{"formula": "CdGeO3", "sg": "C2/c", "measured": "volume = 12.98 Å³/atom (diffraction)", "xc": "HSE06", "volume [Å³ per atom]": 13.2}
{"formula": "Li2Na2K3RbTe4", "sg": "Fmm2, no. 42", "xc": "PBEsol", "volume [Å³ per atom]": 32.5}
{"formula": "Sr8Te3Se3", "sg": "C2/m, no. 12", "xc": "PBEsol", "volume [Å³ per atom]": 36.5}
{"formula": "Cu4Ag5", "sg": "Fmmm, no. 69", "xc": "r2SCAN", "volume [Å³ per atom]": 14.7}
{"formula": "ZnIn2Se4", "sg": "P-42m", "measured": "ZnIn2Se4 (I-4): volume = 26.60 Å³/atom (diffraction)", "xc": "PET-OMat-S (machine-learned potential)", "volume [Å³ per atom]": 28.4}
{"formula": "kotulskite (PdTe)", "sg": "P63/mmc", "measured": "volume = 21.17 Å³/atom (diffraction)", "xc": "PBEsol", "volume [Å³ per atom]": 20.9}
{"formula": "GaAlLi2SeTe3", "sg": "P1, no. 1", "xc": "HSE06", "volume [Å³ per atom]": 28.1}
{"formula": "W9V2Nb", "sg": "Immm, no. 71", "xc": "r2SCAN", "volume [Å³ per atom]": 15.6}
{"formula": "SnZrMg", "sg": "P4/nmm, no. 129", "xc": "MACE-MPA-0 (machine-learned potential)", "volume [Å³ per atom]": 22.3}
{"formula": "Fe16IrAu", "sg": "C2/m", "xc": "MACE-MPA-0 (machine-learned potential)", "volume [Å³ per atom]": 12.5}
{"formula": "Al2Co3Mg", "sg": "P4/mmm, no. 123", "xc": "PET-OMat-S (machine-learned potential)", "volume [Å³ per atom]": 12.3}
{"formula": "CaLaCo4As4", "sg": "P4/mmm", "xc": "PBEsol", "volume [Å³ per atom]": 16.2}
{"formula": "Ag2TeSeS", "sg": "Cm", "xc": "r2SCAN", "volume [Å³ per atom]": 25.4}
{"formula": "SnPbSSe", "sg": "P21/m, no. 11", "xc": "PBEsol", "volume [Å³ per atom]": 25.9}
{"formula": "Rh2CuAl3", "sg": "P2/m", "xc": "r2SCAN", "volume [Å³ per atom]": 13.2}
{"formula": "MnMg2I6", "sg": "P-31m, no. 162", "xc": "r2SCAN+rVV10", "volume [Å³ per atom]": 34.0}